Relaxed structures from a DFT study of P on Mg's site in MgF2 (P42/mnm)

They can include metastable forms and reference structures, such as a clean host or a free molecule. Learned potentials proposed many of the starting structures, and made any amorphous part.

A periodic cell (F128Mg63P, charge -5), relaxed in r2SCAN:
192
Lattice="-9.2388 -9.2388 0 9.2388 -9.2388 0 0 -9.2388 12.1788" pbc="T T T"
F 3.203 -15.248 0.008
Mg -4.45 -13.955 0.024
Mg 4.569 -13.885 0.011
F 5.973 -12.518 0.019
F 1.339 -12.409 0.019
F -3.296 -12.341 0.012
F -5.856 -10.821 0.003
F -1.391 -10.61 0.008
F 3.173 -10.635 0.009
Mg 0.001 -9.23 0.014
Mg 4.627 -9.233 0.003
Mg -4.865 -9.073 0.001
F -3.255 -7.825 0.01
F 1.377 -7.817 0.008
F 5.87 -7.731 0.027
F -1.41 -6.056 0.007
F 3.229 -6.029 0.005
Mg -0.02 -4.618 0.005
F 1.44 -3.313 0.009
F -2.082 -14.565 0.085
Mg 2.066 -16.352 1.356
Mg -2.141 -16.158 1.404
F -5.509 -13.014 1.541
F 3.69 -12.929 1.531
Mg -6.882 -11.584 1.502
Mg 2.267 -11.564 1.534
Mg -2.328 -11.521 1.524
Mg 6.961 -11.496 1.505
F 5.457 -10.183 1.541
F -3.696 -10.089 1.533
F 3.631 -8.367 1.522
F -0.919 -8.327 1.538
Mg -2.351 -6.953 1.54
Mg 2.326 -6.912 1.533
F 0.892 -5.557 1.529
F -3.711 -5.535 1.537
F -0.936 -3.766 1.532
F -0.873 -12.845 1.592
F 0.898 -10.118 1.553
F -3.831 -14.871 1.673
F 1.123 -14.524 1.693
F -8.205 -10.288 1.759
F -5.356 -8.144 1.8
F -1.616 -17.815 2.152
Mg -0.05 -18.504 2.902
Mg 4.587 -13.867 3.028
F 5.991 -12.464 3.034
Mg 4.604 -9.213 3.039
F 1.372 -7.822 3.048
F -1.392 -6.029 3.049
Mg -0.005 -4.622 3.048
F 1.343 -17.076 3.078
F -1.404 -15.201 3.058
F 3.232 -15.223 3.14
Mg -4.632 -13.879 3.092
Mg 0.009 -13.805 3.06
F -7.78 -12.563 3.076
F -3.236 -12.436 3.071
F 1.368 -12.354 3.128
F 7.933 -10.841 3.108
F -5.906 -10.716 3.075
F -1.425 -10.604 3.083
F 3.211 -10.629 3.055
Mg -4.568 -9.251 3.097
Mg -0.012 -9.227 3.088
F -3.127 -7.87 3.126
F 3.163 -6.016 3.106
F -3.561 -16.896 3.258
Mg -2.318 -16.176 4.515
Mg 2.3 -16.171 4.522
Mg -6.939 -11.542 4.535
F 5.549 -10.139 4.546
F 0.926 -19.386 4.577
F -0.936 -17.573 4.628
F 3.69 -17.602 4.608
F -3.668 -14.681 4.642
F 0.903 -14.746 4.591
F 5.555 -14.734 4.555
F -5.541 -12.962 4.61
F 8.308 -13.003 4.592
F -0.915 -12.925 4.604
F 3.712 -12.918 4.557
Mg 6.924 -11.576 4.558
Mg -2.315 -11.55 4.599
Mg 2.315 -11.504 4.605
F -3.687 -10.147 4.627
F 0.917 -10.11 4.601
F 3.596 -8.415 4.608
F -0.887 -8.31 4.605
Mg -2.284 -6.909 4.612
Mg 2.29 -6.946 4.598
F 0.89 -5.549 4.582
Mg -0.001 -18.478 6.046
F 1.39 -21.684 6.078
F -1.387 -19.903 6.09
Mg 4.612 -18.468 6.122
F -3.23 -17.055 6.091
F 1.355 -17.039 6.053
F 5.967 -17.043 6.058
F -6.005 -15.268 6.098
F 3.227 -15.277 6.096
F -1.397 -15.247 6.068
F 7.828 -15.234 6.106
Mg 0.009 -13.855 6.093
Mg -4.62 -13.843 6.128
Mg 4.602 -13.842 6.055
F 1.433 -12.495 6.088
F -3.223 -12.427 6.142
F 5.993 -12.418 6.067
F -5.984 -10.687 6.054
F 3.297 -10.687 6.099
F -1.402 -10.641 6.093
Mg 4.635 -9.238 6.064
F 1.389 -7.809 6.101
Mg 0.001 -4.633 6.103
Mg 0.001 -9.225 6.202
F 3.467 -17.75 7.541
F 5.6 -14.613 7.52
F 0.986 -10.215 7.481
F -0.96 -8.26 7.521
F -0.908 -22.16 7.582
Mg -2.313 -20.807 7.607
Mg 2.323 -20.735 7.588
F -3.654 -19.38 7.56
F 0.92 -19.337 7.578
F -5.511 -17.598 7.565
F -0.888 -17.558 7.588
Mg -6.947 -16.208 7.65
Mg 2.279 -16.2 7.59
Mg -2.281 -16.148 7.579
F 0.873 -14.807 7.602
F -8.315 -14.742 7.593
F -3.684 -14.75 7.621
F -0.908 -12.969 7.607
F 3.7 -12.962 7.581
F -5.542 -12.928 7.619
Mg 2.311 -11.542 7.647
F -3.707 -10.13 7.634
Mg 6.886 -16.189 7.681
Mg -2.259 -11.5 7.665
F 5.401 -16.776 8.723
F 1.324 -21.541 9.039
F -5.99 -15.251 9.043
Mg 0.015 -23.055 9.125
F -3.239 -21.668 9.136
F -1.409 -19.86 9.117
F 3.213 -19.88 9.144
Mg -4.554 -18.498 9.085
Mg -0.011 -18.475 9.126
Mg 4.611 -18.441 9.147
F -7.864 -17.109 9.099
F -3.102 -17.12 9.053
F -1.389 -15.266 9.133
F 3.141 -15.244 9.085
F 7.782 -15.137 9.097
Mg -4.645 -13.866 9.146
Mg 0.006 -13.857 9.143
Mg 4.613 -13.896 9.09
F 1.491 -12.593 9.114
F -3.24 -12.472 9.123
F 3.357 -10.724 9.117
F 1.36 -17.065 9.151
F -1.339 -10.753 9.186
F 7.251 -17.674 9.886
Mg -0.165 -8.992 9.993
F -5.282 -17.342 10.375
F 1.257 -23.622 10.455
F 5.444 -14.847 10.543
F 1.035 -10.346 10.457
F -0.891 -22.123 10.622
Mg -2.353 -16.194 10.649
F -3.709 -14.768 10.648
F 3.708 -22.169 10.652
Mg -2.33 -20.764 10.678
Mg 2.262 -20.825 10.656
F 5.415 -19.459 10.658
F 0.901 -19.36 10.656
F -3.686 -19.328 10.66
F -0.92 -17.568 10.664
F 3.636 -17.596 10.674
Mg -7.055 -16.252 10.722
Mg 2.321 -16.149 10.658
F 0.888 -14.799 10.671
F -0.949 -13.027 10.656
F 3.746 -13.034 10.661
Mg -2.326 -11.551 10.676
Mg 2.376 -11.609 10.671
Mg 7.07 -16.012 10.809
P -0.051 -25.855 12.022
F -6.715 -17.694 12.137
Mg 0.024 -23.308 12.157
F -1.485 -10.731 12.15

A periodic cell (F128Mg63P, charge -4, atomic moments summing to 0.5 μB), relaxed in r2SCAN with forces of up to 0.13 eV/Å left:
192
Lattice="-9.2388 -9.2388 0 9.2388 -9.2388 0 0 -9.2388 12.1788" pbc="T T T"
F -1.831 -14.661 0.003
F 5.895 -7.754 0
Mg 2.159 -16.317 1.418
Mg -2.17 -16.199 1.438
F -5.524 -13.012 1.534
F 3.687 -12.928 1.523
Mg -6.897 -11.574 1.503
Mg -2.34 -11.514 1.51
Mg 2.288 -11.543 1.53
Mg 6.967 -11.498 1.506
F 5.453 -10.19 1.535
F -3.704 -10.096 1.515
F 0.905 -10.112 1.538
F 3.641 -8.358 1.508
F -0.919 -8.32 1.52
Mg -2.354 -6.949 1.531
Mg 2.314 -6.915 1.518
F 0.895 -5.55 1.52
F -3.718 -5.534 1.532
F -0.946 -3.78 1.53
F -3.751 -14.801 1.586
F 1.1 -14.478 1.618
F -0.875 -12.824 1.578
F -8.203 -10.26 1.744
F -5.325 -8.127 1.803
F -1.626 -17.891 2.129
Mg -0.044 -18.508 2.92
Mg 4.583 -13.865 3.024
Mg 0.017 -13.813 3.046
F 5.983 -12.465 3.042
Mg 4.625 -9.2 3.023
F 1.378 -7.826 3.042
F -1.392 -6.034 3.049
Mg -0.01 -4.618 3.041
F 1.369 -17.088 3.106
F -1.388 -15.211 3.052
F 3.201 -15.221 3.097
Mg -4.61 -13.888 3.06
F -7.79 -12.552 3.071
F -3.233 -12.434 3.054
F 1.373 -12.353 3.113
F 7.955 -10.874 3.121
F -5.904 -10.708 3.073
F -1.422 -10.601 3.067
F 3.218 -10.618 3.058
Mg -4.557 -9.256 3.091
Mg -0.015 -9.222 3.057
F -3.114 -7.88 3.123
F 3.194 -6.029 3.077
F -3.522 -16.861 3.172
Mg -2.309 -16.177 4.508
Mg 2.315 -16.177 4.531
Mg -6.929 -11.542 4.529
F 5.553 -10.13 4.542
F 0.933 -19.388 4.58
F -0.928 -17.577 4.62
F 3.726 -17.584 4.61
F 5.542 -14.755 4.558
F -3.668 -14.695 4.622
F 0.928 -14.735 4.582
F -5.538 -12.97 4.587
F 8.297 -13.025 4.6
F -0.91 -12.935 4.584
F 3.707 -12.928 4.571
Mg -2.306 -11.558 4.571
Mg 6.924 -11.583 4.559
Mg 2.324 -11.513 4.588
F -3.673 -10.149 4.621
F 0.919 -10.116 4.584
F 3.625 -8.391 4.585
F -0.885 -8.318 4.596
Mg -2.284 -6.914 4.602
Mg 2.295 -6.943 4.578
F 0.897 -5.551 4.575
Mg 0.007 -18.482 6.045
F -1.384 -19.909 6.088
Mg 4.63 -18.473 6.112
F -3.232 -17.051 6.072
F 1.39 -17.06 6.072
F 6.003 -17.054 6.094
F -6.013 -15.268 6.084
F -1.391 -15.259 6.055
F 3.229 -15.27 6.086
F 7.849 -15.263 6.117
Mg -9.229 -13.869 6.095
Mg -4.628 -13.854 6.105
Mg 0.013 -13.867 6.078
Mg 4.61 -13.854 6.067
F -7.84 -12.448 6.072
F -3.238 -12.442 6.094
F 1.401 -12.447 6.099
F 5.998 -12.441 6.077
F -5.989 -10.663 6.066
F -1.386 -10.667 6.086
F 3.251 -10.656 6.103
Mg 0.008 -9.242 6.126
Mg 4.632 -9.231 6.055
F 1.396 -7.824 6.095
F -3.671 -19.382 7.547
F 5.574 -14.688 7.547
F -0.924 -8.333 7.548
F -0.913 -22.175 7.588
Mg -2.308 -20.797 7.603
Mg 2.321 -20.752 7.582
F 0.92 -19.354 7.585
F -5.511 -17.582 7.556
F -0.888 -17.557 7.576
F 3.605 -17.647 7.576
Mg -6.925 -16.177 7.638
Mg 2.295 -16.183 7.591
Mg -2.284 -16.149 7.57
F -3.698 -14.755 7.613
F 0.897 -14.791 7.597
F -8.316 -14.74 7.591
F -0.939 -13.02 7.573
F 3.7 -12.966 7.585
F -5.535 -12.931 7.602
Mg -2.315 -11.58 7.614
Mg 2.308 -11.539 7.642
F 0.929 -10.152 7.589
F -3.692 -10.137 7.624
Mg 6.924 -16.182 7.667
F -3.114 -17.118 9.047
F 5.677 -16.859 8.96
Mg 0.013 -23.053 9.127
F -3.236 -21.67 9.118
F 1.368 -21.591 9.057
F 3.216 -19.862 9.114
F -1.422 -19.841 9.107
Mg -4.559 -18.493 9.077
Mg -0.012 -18.463 9.113
Mg 4.618 -18.443 9.142
F -7.871 -17.086 9.063
F 1.374 -17.062 9.129
F -1.392 -15.274 9.123
F 3.191 -15.267 9.092
F -6.042 -15.22 9.075
F 7.842 -15.207 9.122
Mg -4.658 -13.867 9.147
Mg -0.008 -13.859 9.13
Mg 4.629 -13.89 9.11
F 1.451 -12.553 9.1
F -3.256 -12.47 9.127
F -1.294 -10.862 9.056
F 3.334 -10.707 9.098
Mg -0.053 -9.259 9.259
F 7.594 -17.859 10.021
F -5.325 -17.364 10.365
F 1.031 -10.262 10.421
F 1.097 -23.715 10.554
F 3.688 -22.165 10.648
F -0.879 -22.067 10.596
Mg 2.286 -20.784 10.641
F 0.905 -19.352 10.635
F 5.453 -19.43 10.632
F -0.916 -17.564 10.647
Mg -2.355 -16.193 10.644
F -3.718 -14.773 10.637
F 5.491 -14.803 10.585
F -0.946 -13.021 10.639
F 3.714 -13.018 10.638
Mg -2.342 -20.755 10.663
F -3.705 -19.335 10.653
F 3.64 -17.601 10.664
Mg -7.08 -16.314 10.749
Mg 2.316 -16.155 10.651
F 0.892 -14.793 10.652
Mg 2.34 -11.574 10.668
Mg -2.278 -11.506 10.663
Mg 7.083 -16.177 10.759
P 0.001 -25.929 12.176
F 3.196 -24.481 12.173
Mg -4.527 -23.155 12.175
Mg 0.014 -23.123 12.177
Mg 4.575 -23.116 12.175
F 5.97 -21.739 12.174
F -3.262 -21.633 12.176
F 1.348 -21.595 12.175
F -5.861 -20.061 12.174
F 3.192 -19.864 12.176
F -1.401 -19.842 12.174
Mg -0.002 -18.465 12.176
Mg 4.637 -18.48 12.173
Mg -4.86 -18.317 12.173
F -6.714 -17.708 12.173
F -3.259 -17.062 12.174
F 1.376 -17.056 12.174
F -1.411 -15.295 12.176
F 3.22 -15.268 12.175
Mg -0.029 -13.852 12.175
F 1.421 -12.529 12.175
F -1.451 -10.747 12.169

A periodic cell (F52Mg25P, charge -2, atomic moments summing to 0.5 μB), relaxed in r2SCAN with forces of up to 0.25 eV/Å left:
78
Lattice="9.2388 0 -3.0447 0 4.6194 -9.1341 4.6194 9.2388 0" pbc="T T T"
Mg 6.94 6.92 -10.69
F 8.4 10.117 -10.671
F 10.201 8.332 -10.646
Mg 11.545 11.462 -10.626
F 10.084 12.811 -10.593
F 8.439 5.88 -10.248
Mg 9.313 4.625 -9.172
F 5.989 6.023 -9.158
F 1.518 6.089 -9.163
Mg 4.611 4.598 -9.138
F 3.299 7.847 -9.146
F 7.76 7.975 -9.089
Mg 4.666 9.244 -9.13
Mg 9.269 9.195 -9.138
F 10.675 10.581 -9.097
F 6.05 10.66 -9.124
F 7.915 12.388 -9.122
F 12.473 12.45 -9.119
Mg 6.97 6.908 -7.653
F 12.996 10.137 -7.661
F 5.576 3.716 -7.643
F 3.756 5.508 -7.601
F 8.378 5.535 -7.584
Mg 2.3 6.861 -7.637
F 5.561 8.31 -7.612
F 10.188 8.304 -7.617
F 3.743 10.103 -7.586
F 8.389 10.118 -7.624
Mg 7.025 11.513 -7.589
Mg 11.598 11.538 -7.606
F 1.263 3.668 -7.206
F 7.822 3.298 -6.141
Mg 4.673 4.624 -6.111
Mg 9.286 4.605 -6.11
F 6.058 6.034 -6.121
F 10.692 5.996 -6.111
F 3.271 7.819 -6.118
F 7.884 7.813 -6.119
Mg 4.677 9.201 -6.085
Mg 9.267 9.218 -6.102
F 6.126 10.539 -6.078
F 10.593 10.678 -6.125
F 3.441 3.097 -6.026
F 1.508 6.021 -6.024
F 12.902 10.31 -4.903
Mg 2.373 2.291 -4.581
Mg 6.93 2.34 -4.596
F 10.201 3.708 -4.602
F 5.646 3.823 -4.636
F 3.774 5.51 -4.565
F 8.389 5.506 -4.588
Mg 2.382 6.921 -4.578
Mg 6.992 6.917 -4.575
Mg 11.616 6.882 -4.602
F 5.578 8.288 -4.6
F 10.19 8.293 -4.631
F 8.341 10.058 -4.575
F 0.96 3.684 -4.535
F 1.47 1.401 -3.1
F 5.667 1.82 -3.113
F 3.27 3.211 -3.051
F 7.856 3.216 -3.068
Mg 4.709 4.564 -3.061
Mg 9.284 4.558 -3.066
F 6.14 5.933 -3.079
F 10.674 5.963 -3.062
F 3.266 7.821 -3.116
F 8.012 7.763 -3.106
Mg 9.374 9.245 -3.055
P 13.011 8.335 -3.017
Mg 4.685 9.239 -3.023
F 11.696 9.388 -2.824
F 5.75 8.223 -1.849
F 3.761 5.471 -1.57
Mg 7.031 6.907 -1.551
F 3.756 0.857 -1.546
Mg 2.335 2.256 -1.528
F 5.614 3.774 -1.483

A periodic cell (F52Mg25P, charge -2, atomic moments summing to 0.5 μB), relaxed in r2SCAN with forces of up to 0.34 eV/Å left:
78
Lattice="9.2388 0 -3.0447 0 4.6194 -9.1341 4.6194 9.2388 0" pbc="T T T"
P 8.214 4.845 -11.427
Mg 6.875 7.003 -10.709
F 10.218 8.38 -10.66
F 8.35 10.127 -10.689
F 10.148 12.909 -10.679
Mg 11.594 11.544 -10.637
F 8.67 6.333 -10.268
Mg 9.332 4.539 -9.224
Mg 4.623 4.592 -9.155
F 6.024 6.018 -9.183
F 1.461 6.108 -9.155
F 3.26 7.842 -9.155
Mg 9.244 9.215 -9.165
F 7.943 12.361 -9.16
F 7.651 8.069 -9.059
Mg 4.62 9.251 -9.136
F 6.056 10.602 -9.118
F 10.638 10.62 -9.138
F 12.517 12.326 -9.024
F 5.562 3.695 -7.662
F 8.356 5.522 -7.678
Mg 6.939 6.912 -7.653
F 12.95 10.061 -7.661
F 3.766 5.507 -7.621
Mg 2.287 6.861 -7.634
F 5.493 8.277 -7.609
F 10.164 8.294 -7.64
F 3.729 10.132 -7.61
F 8.4 10.109 -7.617
Mg 7.044 11.475 -7.612
Mg 11.566 11.478 -7.573
F 1.372 3.677 -7.254
F 7.754 3.314 -6.131
Mg 4.662 4.582 -6.117
Mg 9.222 4.593 -6.148
F 6.054 5.993 -6.127
F 10.629 5.988 -6.149
F 3.242 7.815 -6.124
F 7.862 7.795 -6.121
Mg 4.639 9.203 -6.098
Mg 9.25 9.197 -6.103
F 6.095 10.528 -6.097
F 10.552 10.654 -6.106
F 3.447 3.052 -6.019
F 1.532 5.965 -6.024
F 12.89 10.313 -5.029
Mg 2.341 2.271 -4.595
Mg 6.925 2.28 -4.562
F 10.157 3.711 -4.624
F 5.586 3.757 -4.599
F 3.756 5.508 -4.587
F 8.379 5.536 -4.612
Mg 11.516 6.85 -4.635
Mg 2.36 6.916 -4.593
Mg 6.954 6.893 -4.581
F 5.546 8.259 -4.604
F 10.169 8.311 -4.591
F 8.283 10.028 -4.593
F 0.937 3.656 -4.54
F 12.389 7.644 -3.161
F 1.465 1.354 -3.106
F 5.703 1.635 -3.109
F 3.238 3.189 -3.058
F 7.771 3.319 -3.091
Mg 4.64 4.583 -3.076
Mg 9.261 4.582 -3.075
F 6.076 5.942 -3.082
F 10.63 5.97 -3.06
F 3.221 7.778 -3.08
F 7.913 7.768 -3.083
Mg 9.242 9.229 -3.06
Mg 4.675 9.175 -3.021
F 5.614 8.211 -1.711
F 3.695 5.479 -1.572
F 3.702 0.854 -1.524
Mg 2.285 2.257 -1.534
F 5.51 3.753 -1.518
Mg 6.941 6.908 -1.531

A periodic cell (F52Mg25P, charge -5), relaxed in r2SCAN with forces of up to 0.20 eV/Å left:
78
Lattice="9.2388 0 -3.0447 0 4.6194 -9.1341 4.6194 9.2388 0" pbc="T T T"
Mg 6.928 6.783 -10.85
F 8.388 10.114 -10.772
Mg 11.492 11.451 -10.757
F 10.196 8.327 -10.729
F 9.731 12.436 -10.588
F 8.547 6.188 -10.104
Mg 8.71 4.316 -9.943
F 3.333 7.786 -9.271
F 13.015 11.653 -9.274
Mg 4.825 4.499 -9.162
F 1.552 6.056 -9.207
F 5.891 6.25 -9.236
Mg 4.711 9.195 -9.226
Mg 9.245 9.211 -9.224
F 10.702 10.529 -9.155
F 6.107 10.606 -9.175
F 7.655 8.171 -9.071
F 7.808 12.494 -9.128
F 6.92 4.1 -8.931
F 3.599 9.945 -7.849
Mg 11.634 11.637 -7.761
F 3.846 5.534 -7.689
Mg 2.331 6.844 -7.689
Mg 6.941 6.973 -7.725
F 10.117 8.281 -7.713
F 8.424 10.239 -7.691
F 5.481 8.348 -7.605
F 12.899 10.032 -7.551
Mg 6.977 11.586 -7.635
F 5.258 3.441 -7.49
F 8.409 5.76 -7.479
F 1.159 3.722 -7.415
F 7.695 3.434 -6.262
Mg 9.287 4.622 -6.227
F 10.782 5.925 -6.157
F 6.025 6.019 -6.188
F 3.232 7.888 -6.163
F 7.717 7.963 -6.197
Mg 9.221 9.254 -6.205
F 10.684 10.584 -6.17
Mg 4.597 4.628 -6.13
F 1.672 5.97 -6.113
Mg 4.543 9.384 -6.138
F 6.162 10.525 -6.146
F 3.266 3.196 -6.003
F 8.6 1.467 -5.062
F 9.934 8.063 -4.912
Mg 6.969 2.292 -4.686
F 10.2 3.665 -4.684
F 5.601 3.796 -4.684
F 8.368 5.519 -4.659
Mg 6.947 6.959 -4.671
F 5.501 8.306 -4.665
F 8.414 10.108 -4.654
Mg 2.357 2.252 -4.593
F 3.815 5.563 -4.585
Mg 2.335 6.911 -4.639
Mg 11.607 6.987 -4.621
F 0.936 3.54 -4.468
F 5.708 1.789 -3.233
Mg 9.276 4.527 -3.173
F 10.661 5.862 -3.204
F 6.145 5.952 -3.152
F 3.229 7.815 -3.181
F 7.922 7.813 -3.219
F 3.292 3.203 -3.079
F 7.828 3.242 -3.14
Mg 4.707 4.592 -3.111
Mg 9.573 9.072 -3.124
F 6.237 10.476 -3.14
P 12.181 8.746 -3.01
Mg 4.635 9.224 -2.957
F 5.686 8.178 -1.827
F 3.882 0.797 -1.599
Mg 2.383 2.168 -1.588
F 5.629 3.764 -1.611
F 3.8 5.528 -1.614
Mg 7.07 6.973 -1.593

A periodic cell (F128Mg63P, charge -4, atomic moments summing to 0.5 μB), relaxed in r2SCAN:
192
Lattice="-9.2388 -9.2388 0 9.2388 -9.2388 0 0 -9.2388 12.1788" pbc="T T T"
F -1.575 -15.094 0.003
F 1.409 -12.476 0
F 7.751 -10.703 0.015
F -1.365 -10.631 -0.001
Mg 4.624 -9.251 0.002
Mg -4.676 -9.23 -0.001
F 1.413 -7.847 0
F -5.996 -6.039 0.018
F 3.217 -6.017 0.001
Mg -4.638 -4.652 0.004
P -7.461 -9.251 0.281
Mg 2.147 -16.25 1.475
Mg -2.335 -16.125 1.516
F -3.767 -14.75 1.536
F -0.866 -12.922 1.525
F 3.701 -12.945 1.537
Mg -2.28 -11.569 1.511
Mg 2.287 -11.574 1.536
Mg -6.947 -11.508 1.47
Mg 6.971 -11.515 1.52
F 5.456 -10.176 1.529
F 0.915 -10.141 1.522
F -0.884 -8.328 1.532
F 3.679 -8.339 1.523
Mg -2.313 -6.943 1.529
Mg 2.321 -6.913 1.529
F 0.886 -5.578 1.508
F -3.689 -5.535 1.532
F -1.009 -3.84 1.521
F -5.554 -13.002 1.58
F -3.602 -10.118 1.575
F -5.245 -8.143 1.625
F -1.051 -17.453 1.74
F 1.097 -14.533 1.786
F -8.687 -11.138 2.196
Mg 0.124 -18.583 2.68
Mg 4.612 -13.876 3.033
Mg 4.624 -9.232 3.046
F 1.406 -7.849 3.047
Mg 0.04 -4.592 3.026
F -3.329 -17.001 3.074
F 3.248 -15.261 3.09
F -1.461 -15.133 3.073
Mg -4.643 -13.851 3.075
Mg -0.024 -13.777 3.096
F -3.198 -12.463 3.056
F 6.006 -12.473 3.057
F 1.358 -12.338 3.127
F -5.965 -10.662 3.058
F -1.371 -10.645 3.071
F 3.211 -10.622 3.056
F 7.628 -10.502 3.093
Mg -4.58 -9.229 3.051
Mg 0.01 -9.239 3.056
F -3.123 -7.861 3.114
F 3.221 -6.052 3.09
F -1.382 -6.019 3.058
F 1.355 -17.038 3.156
F -7.534 -12.88 3.257
Mg -2.288 -16.168 4.533
F 8.352 -12.915 4.545
Mg -6.926 -11.564 4.529
Mg 6.923 -11.513 4.55
F 0.946 -19.391 4.578
F -0.932 -17.527 4.614
F 3.735 -17.546 4.583
Mg 2.305 -16.138 4.557
F -3.714 -14.769 4.599
F 5.542 -14.76 4.574
F 0.914 -14.708 4.62
F -5.418 -12.896 4.648
F -0.911 -12.894 4.629
F 3.713 -12.927 4.565
Mg -2.324 -11.538 4.575
Mg 2.325 -11.509 4.609
F 5.467 -10.156 4.603
F -3.695 -10.139 4.591
F 0.922 -10.11 4.596
F -0.884 -8.313 4.588
F 3.675 -8.339 4.582
Mg -2.277 -6.904 4.587
Mg 2.29 -6.936 4.593
F 0.818 -5.639 4.606
Mg 0.011 -18.459 5.999
F -1.402 -19.866 6.088
Mg -4.628 -18.452 6.097
Mg 4.613 -18.456 6.083
F -3.228 -17.051 6.086
F 1.424 -17.062 6.088
F 6.025 -17.061 6.103
F -6.027 -15.248 6.102
F -1.41 -15.211 6.081
F 3.225 -15.237 6.099
F 7.814 -15.217 6.107
Mg -4.603 -13.87 6.12
Mg 0.008 -13.829 6.118
Mg 4.626 -13.839 6.074
F -7.815 -12.467 6.09
F -3.2 -12.467 6.109
F 6.035 -12.451 6.071
F 1.417 -12.442 6.114
F -6.007 -10.627 6.07
F -1.428 -10.616 6.093
F 3.221 -10.621 6.128
Mg -0.005 -9.223 6.119
F 1.414 -7.841 6.121
Mg 0.005 -4.606 6.062
F -0.911 -22.151 7.553
Mg -2.309 -20.772 7.598
Mg 2.331 -20.752 7.578
F -3.684 -19.371 7.588
F 0.934 -19.347 7.559
F -5.51 -17.555 7.603
F -0.877 -17.555 7.581
F 3.691 -17.57 7.603
Mg -2.268 -16.151 7.584
Mg 2.302 -16.168 7.601
Mg 6.931 -16.145 7.642
F -3.681 -14.759 7.621
F 0.869 -14.821 7.594
F -8.344 -14.75 7.572
F 5.518 -14.75 7.587
F -5.517 -12.935 7.626
F -0.902 -12.928 7.633
F 3.758 -12.906 7.568
Mg -2.341 -11.552 7.622
F -3.759 -10.153 7.588
F 0.893 -10.145 7.561
F -0.918 -8.293 7.589
Mg -6.937 -16.16 7.664
Mg 2.296 -11.524 7.685
F 1.555 -12.684 9.034
Mg -0.011 -23.023 9.084
F -3.199 -21.692 9.116
F 1.355 -21.572 9.051
F -1.356 -19.894 9.106
F 3.216 -19.861 9.128
Mg -4.565 -18.457 9.127
Mg 0.02 -18.483 9.099
Mg 4.619 -18.468 9.137
F -7.837 -17.107 9.124
F -3.132 -17.087 9.066
F 1.414 -17.086 9.131
F 5.927 -17.008 9.102
F -5.972 -15.28 9.098
F -1.378 -15.256 9.123
F 3.219 -15.277 9.102
F 7.783 -15.142 9.105
Mg 0.035 -13.85 9.148
Mg 4.597 -13.839 9.116
F -3.236 -12.475 9.145
F -1.569 -10.567 9.067
F 3.291 -10.628 9.144
Mg -4.628 -13.885 9.158
Mg -0.059 -9.245 9.211
F 0.722 -10.652 10.136
F 1.131 -23.772 10.375
F 8.208 -17.447 10.434
F 3.7 -22.188 10.649
Mg 2.287 -20.818 10.645
F 0.92 -19.379 10.646
F 5.478 -19.396 10.644
F -3.577 -19.331 10.598
F -0.88 -17.572 10.628
F -5.304 -17.411 10.555
Mg -2.309 -16.189 10.643
F 5.478 -14.752 10.636
F -0.932 -12.991 10.634
F 3.667 -13.006 10.588
F -0.861 -22.175 10.654
Mg -2.273 -20.805 10.663
F 3.684 -17.574 10.656
Mg 2.321 -16.153 10.657
Mg 6.912 -16.127 10.676
F -3.688 -14.78 10.658
F 0.88 -14.827 10.661
Mg -2.268 -11.504 10.682
Mg -7.056 -16.323 10.794
Mg 2.336 -11.388 10.79
F -5.409 -20.329 12.143
F 0.784 -25.183 12.152
Mg 0.161 -23.323 12.163
Mg -4.656 -23.018 12.173
F -3.148 -21.735 12.172
F 5.967 -21.727 12.174
F 3.189 -19.881 12.176
Mg 0.01 -18.471 12.171
F -3.148 -17.116 12.172
F 5.94 -17.035 12.177
F -1.386 -15.294 12.165
Mg -0.012 -13.844 12.174
F 1.486 -12.596 12.164

A periodic cell (F52Mg25P, charge -4, atomic moments summing to 0.5 μB), relaxed in r2SCAN with forces of up to 0.29 eV/Å left:
78
Lattice="9.2388 0 -3.0447 0 4.6194 -9.1341 4.6194 9.2388 0" pbc="T T T"
F 8.321 10.278 -10.66
Mg 6.869 6.914 -10.63
Mg 11.546 11.636 -10.631
F 10.055 12.985 -10.62
F 10.206 8.566 -10.536
F 7.683 5.309 -10.107
F 7.317 13.748 -10.023
Mg 9.196 4.612 -9.265
Mg 4.444 4.68 -9.149
F 3.227 7.827 -9.068
F 7.817 7.869 -9.129
Mg 4.595 9.266 -9.119
Mg 9.155 9.375 -9.106
F 6.031 10.651 -9.111
F 10.607 10.716 -9.104
F 10.553 6.046 -9.037
F 5.74 6.226 -8.956
F 12.546 12.31 -9.049
F 8.223 12.041 -8.804
F 12.908 10.116 -7.652
F 5.66 3.893 -7.644
F 8.304 5.55 -7.555
Mg 2.146 6.909 -7.616
Mg 6.913 6.942 -7.597
F 5.559 8.417 -7.56
F 10.156 8.382 -7.627
F 3.674 10.135 -7.59
Mg 11.536 11.565 -7.564
F 3.59 5.475 -7.516
F 8.139 9.921 -7.516
Mg 6.917 11.466 -7.53
F 1.035 3.596 -7.385
F 10.309 10.841 -6.294
F 7.895 3.232 -6.062
Mg 4.66 4.568 -6.096
Mg 9.276 4.677 -6.11
F 5.989 6.055 -6.057
F 10.61 6.11 -6.099
F 3.208 7.801 -6.115
F 7.859 7.799 -6.051
Mg 4.578 9.231 -6.064
Mg 9.255 9.244 -6.071
F 3.299 3.142 -6.042
F 6.009 10.591 -6.004
F 12.274 9.893 -5.197
Mg 2.312 2.342 -4.562
F 5.583 3.692 -4.58
F 0.917 3.75 -4.571
F 10.284 3.946 -4.633
F 3.704 5.48 -4.604
F 8.336 5.554 -4.594
Mg 2.293 6.912 -4.599
Mg 11.653 7.027 -4.562
F 5.519 8.316 -4.592
F 10.139 8.331 -4.587
F 8.328 10.147 -4.561
Mg 6.921 6.931 -4.521
Mg 7.258 2.304 -4.417
F 3.251 7.697 -3.186
F 6.041 10.594 -3.159
F 6.136 1.422 -3.121
P 9.643 1.557 -3.105
F 3.174 3.303 -3.102
Mg 4.665 4.613 -3.052
F 6.076 5.949 -3.095
F 7.897 7.878 -3.104
Mg 9.316 9.31 -3.058
Mg 9.262 4.656 -3.028
F 10.604 6.083 -3.038
F 12.377 7.796 -2.995
Mg 4.585 9.22 -2.962
F 7.604 3.581 -2.926
F 4.124 1.393 -1.762
F 5.31 7.969 -1.788
Mg 2.302 2.168 -1.514
F 5.492 3.74 -1.476
F 3.689 5.506 -1.531
Mg 6.99 7.218 -1.382
